Task: estimate the LDA result for a sheet of ScSbSeTe2 (+4% biaxial strain in its plane) (remark: doubtful).
Answer: ionization energy 5.64 eV

Task: estimate the SevenNet-l3i5 (machine-learned potential) result for cubic PtW2 [Fm-3m].
Answer: formation energy per atom 0.66 eV atom⁻¹

Q: What does WC give for rhombohedral ordered AlP0.5As0.5 [R3m] (-1.2% biaxial strain in the (0001) plane)?
A: The atomic volume is 21.3 Å³ per atom.

Q: What does rev-vdW-DF2 give for monoclinic ordered GeS0.25Se0.75 [Pm] (+1% uniaxial strain along [010])?
A: The electron band mass is 0.25 m₀.

Task: estimate the GGA-PBEsol result for rutile GeO2 [P4_2/mnm] (+1.6% uniaxial strain along [100]) (remark: without LO-TO splitting).
Answer: highest-frequency Γ mode without LO–TO splitting 820 cm⁻¹
Measurements on unstrained GeO2 (rutile-type, P42/mnm) find a highest zone-centre phonon of 873 cm⁻¹ (300 K, micro-Raman spectroscopy).

Q: What does MEAM (force field) give for orthorhombic Co5Fe7Ni2 [Cmmm] (+6.75% shear strain between [100] and [001])?
A: The strain energy is 24.59 meV atom⁻¹ and the τ is 10.04 GPa.

Task: estimate the B3LYP result for rhombohedral CaO3Ti [R3m].
Answer: calculated bandgap energy 4.14 eV
Measurements on CaO3Ti (Pnma) find a band gap of 3.4 eV.

Task: estimate the GGA-PBE result for AgNiAsBr [R3m] (at 4.5 GPa).
Answer: lattice parameter a 3.458 angstrom, c lattice constant 21.90 angstrom, D_calc 7.060 g cm⁻³ and average nearest-neighbor distance 2.475 angstrom

Task: estimate the GGA-PBEsol result for monoclinic Co3IrRu2Ta2 [C2/m] (-1.5% biaxial strain in the (001) plane).
Answer: maximum distance from Ru to its first-shell neighbors 2.665 angstrom and strain perpendicular to the (001) plane 0.849 %

Q: What does PW91 give for cubic CMn3Sn [Pm-3m]?
A: The magnetic moment per atom is 0.64 μB per atom.
Experimentally, CMn3Sn (Pm-3m) has a saturation moment per atom of 0.234 μB (cubic antiperovskite, powder, 5 K, SQUID magnetization).

Task: estimate the GGA-PBEsol result for ScInO3 [P63/mmc].
Answer: electron band mass 0.29 m₀

Q: What does PET-MAD-S 1.6 (machine-learned potential) give for an ultrathin sheet of BiS3Sb?
A: The average in-plane Young's modulus of the sheet is 52.35 N/m.